magnetite (ferroferric oxide) (Fd-3m) by GGA-PBE (remark: not the ground state; doubtful) => density of states within about 0.4 eV of the Fermi level 0.968 states/eV per atom, spin polarisation near the Fermi level -31.25 %
ordered Zr0.375Hf0.125Ti0.5Si (Pmm2) by r²SCAN => density of states within about 0.4 eV of the Fermi level 0.506 states/eV per atom
AuNi3Sn4 (Pmma), on the lattice of AuCu3Sn4 by GGA-PBEsol => density of states within about 0.4 eV of the Fermi level 0.528 states/eV per atom
HfMoTi2O8 (Cmm2) by GGA-PBE => density of states within about 0.4 eV of the Fermi level 0.297 states/eV per atom, spin polarisation near the Fermi level 71.15 %, largest spin moment on one atom 1.306 μB
AgS4I (I41/a) by WC => density of states within about 0.4 eV of the Fermi level 0.629 states/eV per atom
HfZrTa2S8 (P2/m), -2% uniaxial strain along [010] by GGA-PBE => density of states within about 0.4 eV of the Fermi level 0.331 states/eV per atom
W2MoN3 (P3m1) by r²SCAN+rVV10 => density of states within about 0.4 eV of the Fermi level 0.664 states/eV per atom
Nb4AlTe8 (F-43m), +3% biaxial strain in the (111) plane by rev-vdW-DF2 => density of states within about 0.4 eV of the Fermi level 0.545 states/eV per atom
fcc lithium metal by PBE+D3(BJ) => density of states within about 0.4 eV of the Fermi level 0.452 states/eV per atom, shear modulus (Hill average) 6.12 GPa, Young's modulus (Hill average) 16.23 GPa, energy relative to the bcc structure -4.47 meV/atom, Poisson's ratio (Hill average) 0.327 [experiment: Li (bcc, Im-3m): shear modulus = 4.3 GPa, Young's modulus = 11.5 GPa, Poisson's ratio = 0.36 (298 K)]
CrMo7N8 (P3m1) by GGA-PBEsol => density of states within about 0.4 eV of the Fermi level 0.443 states/eV per atom
MnFe2Ni9 (Cmmm), +3% biaxial strain in the (100) plane, other dimensions held by GGA-PBE => density of states within about 0.4 eV of the Fermi level 0.809 states/eV per atom, spin polarisation near the Fermi level -40.50 %, largest spin moment on one atom 3.303 μB
Pb2RuNbO6 (P4/mbm) by DFT-LDA => density of states within about 0.4 eV of the Fermi level 0.365 states/eV per atom, spin polarisation near the Fermi level -22.93 %, largest spin moment on one atom 0.383 μB
ordered Ta0.5Nb0.5C (P3m1) by GGA-PBE (remark: doubtful) => density of states within about 0.4 eV of the Fermi level 0.443 states/eV per atom
LiTi2O4 spinel, -0.75% biaxial strain in the (001) plane by AM05 => density of states within about 0.4 eV of the Fermi level 0.331 states/eV per atom
fcc cobalt, spins ferromagnetic by GGA-PBEsol => density of states within about 0.4 eV of the Fermi level 1.148 states/eV per atom, spin polarisation near the Fermi level -60.70 %, largest spin moment on one atom 1.612 μB [experiment: Co (cubic close-packed (fcc), nanocrystalline, Fm-3m): ordered moment = 1.8 μB (film, 21.6 nm, for Co, 300 K, SQUID magnetometry)]
MnP-type PtGe (Pnma) by rSCAN => density of states within about 0.4 eV of the Fermi level 0.265 states/eV per atom